Calculated properties

Hg5Bi2 (R-3m), (11-23) surface / r2SCAN+rVV10 / electron work function 4.20 eV
palladium diselenide (PdSe₂) (C2/c), (100) surface / r2SCAN / electron work function 5.67 eV [observed: PdSe2 (puckered pentagonal layered, Pbca): work function 4.88 eV (film, 20 layers, Kelvin probe force microscopy)]
Cs₂Au₆Br(0001) (P3̄) / r2SCAN+rVV10 / electron work function 4.20 eV
Hf2Nb9Tc (C2/m), (11-6) surface / r2SCAN / electron work function 4.54 eV
HoAu(101) (Cmcm) / r2SCAN / electron work function 3.43 eV
A15 Ta3Ge (Pm-3n), (211) surface / r2SCAN / electron work function 3.87 eV
HgCd₃(111) (Pm3̄m) / r2SCAN / electron work function 4.02 eV
Hf₂AlN MAX phase(101̄1) / r2SCAN / electron work function 3.97 eV
Rh₂Te(100) (Pnma) / PBEsol / electron work function 4.64 eV
Ni3Rh8 (C2/m), (20-1) surface / r2SCAN / electron work function 4.47 eV
tricobalt phosphide (Co₃P) (P4/nmm), (100) surface / PBEsol / electron work function 4.81 eV
Sm₃Ni₂B₂N₃(112) (I4/mmm), ISPIN = 1 / r2SCAN / electron work function 2.76 eV
Y2Te3S2 (Cmcm), (010) surface / r2SCAN / electron work function 4.54 eV
Zr3N2 (R-3m), (01-18) surface / PBEsol / electron work function 2.90 eV
Au₂Zn₃(011̄1) (P3̄m1) / r2SCAN+rVV10 / electron work function 4.46 eV
Sc₃GeTe₂(010) (Immm) / r2SCAN+rVV10 / electron work function 3.44 eV